DFT results

Task: estimate the r2SCAN+rVV10 result for ZnCd₂Cu₄Ni₃Hf₂ (space group Cmc2₁, No. 36).
Answer: volume 13.8 Å³ per atom

Task: estimate the r2SCAN result for AlBO₃ (space group C2/m, No. 12).
Answer: volume 7.5 Å³ per atom
Experimentally, AlBO3 (R-3c) has a volume of 7.91 Å³/atom (diffraction).